Computed values

chalcopyrite InLiSe2 [I-42d, #122] by MACE-MPA-0 (machine-learned potential) => volume 26.9 Å³ per atom
rhombohedral HgCdSeTe [R3m, #160] by Stillinger-Weber (force field) => volume 30.7 Å³ per atom
tetragonal LaGe2TaO8 [I-4m2, #119] by r2SCAN+D3(BJ)-ATM => volume 12.6 Å³ per atom
trigonal Sn4In3AlSr4 [P3m1, #156] by r2SCAN => volume 30.9 Å³ per atom
BiSb3Se4Te2 [Pm] by PBE+D3(BJ) => volume 28.5 Å³ per atom
monoclinic SnSSe [Cm, #8] by r2SCAN+D3(BJ) => volume 24.7 Å³ per atom
Ca2CrMoO8 [I-4m2] by r2SCAN (remark: doubtful) => volume 14.4 Å³ per atom
A15 V3Ga [Pm-3n] by SevenNet-0 (machine-learned potential) => volume 13.7 Å³ per atom
orthorhombic TiNiSi [Pnma] by MACE-MPA-0 (machine-learned potential) => volume 13.3 Å³ per atom; vs observed: volume 13.19 Å³/atom (diffraction)
monoclinic GaN [C2/m, #12] by r2SCAN => volume 12.0 Å³ per atom; vs observed: GaN (P63mc): volume 11.52 Å³/atom (diffraction)
orthorhombic GaIn2P3 [Imm2, #44] by LDA => volume 23.0 Å³ per atom
TaAg [P4/nmm] by PBEsol => volume 17.3 Å³ per atom
cubic AlAgLi2 [F-43m, #216] by PBE => volume 15.9 Å³ per atom; vs observed: volume 16.00 Å³/atom (diffraction)
HfTiSnSiO8 [I-4m2] by SevenNet-0+D3(BJ) (machine-learned potential) => volume 11.5 Å³ per atom
orthorhombic FeMn2Ge [Ama2, #40] by PET-OMat-S (machine-learned potential) => volume 12.1 Å³ per atom
LiAlS2 [R3m] by MACE-MPA-0 (machine-learned potential) => volume 20.1 Å³ per atom